Simulation summary

compound; space group; case; experiment; method; remark; result
Ta2WSi2; P4/mbm; -; -; vdW-DF-C09; -; density of states N(E) averaged over approximately E_F ± 0.2 eV 0.530 states/eV per atom
TiV2; Fd-3m; -; -; PET-OMat-S (machine-learned potential); -; softest optical mode frequency at q = 0 (negative if unstable) 51.78 cm^-1
PbCrF6; R-3; -; -; SevenNet-0 (machine-learned potential); doubtful: it relaxed to a cell whose proportions differ from the given one's by over 8%; K_0 8 GPa
W2AlC; P63/mmc; in the unit cell of Ti2AlC; -; PBEsol; -; electrical resistivity at 300 K 36.3 μΩ cm
β-vanadium(V) oxide; -; -; V2O5 (orthorhombic alpha-V2O5, Pmmn): optical gap = 2.47 eV (powder, UV-Vis absorption); PBEsol+SOC; -; calculated energy gap 1.46 eV
Mg3ScAg4; P4/mmm; -; -; HSE06; -; calculated energy gap 0.00 eV
Y4S5Te; C2/m; -; -; PBEsol; -; calculated E_g (direct) 0.165 eV
MgZn3Te4; R3m; -; MgZn3Te4 (alloy, F-43m): band gap = 2.4 eV (UV-vis-NIR transmittance); vdW-DF3-opt2; -; calculated energy gap 1.19 eV